Calculated properties

With r2SCAN meta-GGA, we obtain for rhombohedral MgHfN2 (R-3m) a calculated minimum vertical gap between the valence and conduction bands of 2.77 eV.
Experiment gives Ag3PS4 (Pmn21) a band gap of 2.43 eV (powder, diffuse reflectance). With HSE06 hybrid DFT, we obtain for Ag3PS4 (C2) a calculated minimum vertical gap between the valence and conduction bands of 2.72 eV.
Experiment gives BaO (Fm-3m) a smallest direct gap of 3.98 eV (NaCl type, single crystal, 2 K, direct gap at X point). Calculations on rock-salt BaO with HSE06 hybrid DFT yield a calculated minimum vertical gap between the valence and conduction bands of 3.27 eV.
With HSEsol, we obtain for trigonal LuCu2ScS4 (P3m1) a calculated minimum vertical gap between the valence and conduction bands of 2.63 eV, a density of 5.34 g/cm3 and a formation energy ΔE_cp relative to the most competing phases of 5 meV atom⁻¹.
Calculations on cubic ThRuTe (F-43m) with HSE06 hybrid DFT yield a calculated minimum vertical gap between the valence and conduction bands of 1.10 eV.
When GaSe (P-6m2) is measured, the smallest direct gap is 2.13 eV (10 K, quoted from Cingolani 1988). When GaSe (hexagonal, P63/mmc) is measured, the density is 5.03 g/cm³. Calculations on monoclinic GaSe (C2/m) with HSE06+D3 yield a calculated minimum vertical gap between the valence and conduction bands of 2.43 eV and a density of 5.15 g/cm3.
Calculations on rhombohedral BaFeBe2H8 (R-3m) with r2SCAN meta-GGA yield a calculated minimum vertical gap between the valence and conduction bands of 1.50 eV.
With HSE06 hybrid DFT, we obtain for LuAgS2 (R-3m) a calculated minimum vertical gap between the valence and conduction bands of 3.44 eV.
With HSE06 hybrid DFT, we obtain for double perovskite Sr2ZnWO6 (P21/c) a calculated minimum vertical gap between the valence and conduction bands of 4.77 eV and a calculated band gap with SOC of 4.49 eV.
With DFT (PBE), we obtain for Hf2GeO6 (P-1) a calculated minimum vertical gap between the valence and conduction bands of 4.33 eV.
With HSE06 hybrid DFT, we obtain for CsPbInSe3 (Cmcm) a calculated minimum vertical gap between the valence and conduction bands of 1.98 eV.
With HSE06 hybrid DFT, we obtain for orthorhombic SrCdHf2O6 (Pmn21) a calculated minimum vertical gap between the valence and conduction bands of 4.69 eV.
Calculations on cubic Cs2RbTlBr6 (Fm-3m) with HSEsol yield a calculated minimum vertical gap between the valence and conduction bands of 2.81 eV, a calculated band gap with SOC of 2.70 eV, a density of 4.22 g/cm3 and a formation energy ΔE_cp relative to the most competing phases of 46 meV atom⁻¹.
With HSEsol, we obtain for triclinic TlGa2TeCl5 (P-1) a calculated minimum vertical gap between the valence and conduction bands of 3.97 eV, a calculated band gap with SOC of 3.73 eV, a density of 3.58 g/cm3 and a formation energy ΔE_cp relative to the most competing phases of 18 meV atom⁻¹.
Calculations on cubic CaMnO2 (Fd-3m) with HSE06 hybrid DFT yield a calculated minimum vertical gap between the valence and conduction bands of 4.26 eV.
Calculations on anti-Ruddlesden-Popper Ca4P2O with HSE06 hybrid DFT yield a calculated minimum vertical gap between the valence and conduction bands of 2.29 eV.